At the HSE06 level, ordered Rb₀.₇₅K₀.₂₅NbP₂O₈ in #2 shows a mass density of 3.04 g/cc and an E_hull (compound itself excluded from the hull) of 0 meV per atom.

At the DD-r2SCANH with spin-orbit coupling level, wolframite-type gallium tantalate shows a computed band gap Eg of 6.02 eV. As measured, GaTaO4 (P2/c) has a band gap of 4.61 eV (powder, diffuse reflectance).

According to r²SCAN, the (010) surface of K5BaTaP4 in Cc has an ionization energy of 1.93 eV.

According to r²SCAN, a (101̄1)-oriented La₂Al₁₇ surface in #166 has a specific surface energy of 0.88 J/m².

At the r²SCAN level, InTi₄N₃ in #194 shows a mass density of 6.12 g/cc, an E_hull (compound itself excluded from the hull) of -14 meV per atom, an E_coh of 6.03 eV per atom and a total density of states (TDOS) at EF of 0.23 per eV per atom.

At the r²SCAN level, a (102)-oriented HfCuGeAs surface in #129 shows a specific surface energy of 1.23 J/m².

According to r2SCAN+rVV10, a (010)-oriented NiGeSb surface in #61 (spin-restricted) has a specific surface energy of 0.96 J/m².

At the r²SCAN level, HoPt₈ in #139 (remark: 4f moments left out) shows a magnetization M of 0.00 Bohr magnetons per atom.

At the r2SCAN+rVV10 level, Sr₂WO₅ in #62 shows a magnetization M of 0.00 Bohr magnetons per atom.

According to HSE06, SnNb2O6 in Pnma has a computed band gap Eg of 2.42 eV. Experimentally, SnNb2O6 (C2/c) has a band gap of 2.3 eV.

According to r²SCAN, Sc₃AgN in #221 has a maximum atomic magnetic moment μ_max of 0.14 μB, a spontaneous magnetization of 0.16 T, an absolute spin polarisation at the Fermi level of 62 % and an energy by which FM order is favored over the best competing order of 19 meV per magnetic atom.

According to PBEsol, a dilute Fe solute in MgZr5N6 in C2/m has an enthalpy of solution of Fe substituting for Zr of 1.44 eV, a Zr-site substitutional solution enthalpy of Fe at solute saturation of 1.44 eV and a volume change per Fe atom substituting for Zr of -3.4 Å³.

At the r2SCAN+rVV10 level, ZrFeSi in #62 (spin-restricted) shows a formation energy of -0.65 eV per atom.

At the r2SCAN+U level, orthorhombic scandium molybdate shows a mean atomic volume of 18.2 A^3/atom.

At the r²SCAN level, Co₃Ga₂ in #166 shows a mean atomic volume of 13.0 A^3/atom.

At the r2SCAN+U level, Zn15NiW8O32 in P1 shows a mean atomic volume of 13.3 A^3/atom.

At the r2SCAN+rVV10 level, a (010)-oriented SbTeSe₃ surface in #11 (remark: perhaps lowered by a distortion) shows a specific surface energy of 0.16 J/m².

According to r²SCAN, CaY3Ir8 in R3m has a mass density of 14.31 g/cc, an E_hull (compound itself excluded from the hull) of -2 meV per atom, an E_coh of 6.75 eV per atom and a total density of states (TDOS) at EF of 0.74 per eV per atom.

According to r²SCAN, a (100)-oriented Ca₃Au₃In surface in #62 has a specific surface energy of 0.83 J/m².

According to r²SCAN, Pd16PbSi15 in Cm has a computed band gap Eg of 0.00 eV.

At the r2SCAN+rVV10 level, GeSbTe3 in R3m shows a shear modulus of 11 GPa and a Young's modulus of 29 GPa.

According to HSEsol, ordered Mg₀.₅Hg₀.₅Te in #160 has a formation energy of -0.63 eV per atom.

At the r2SCAN+rVV10 level, Sc₇Ir₂S₂ in #44 shows a mean atomic volume of 19.1 A^3/atom.

At the derived from HSE06, and from the study of doping limits (r2SCAN+rVV10, against HSE06's band edges) level, HgZn₂Te₃ in #9 shows a Fermi energy range ΔEF between the two doping limits of 1.58 eV.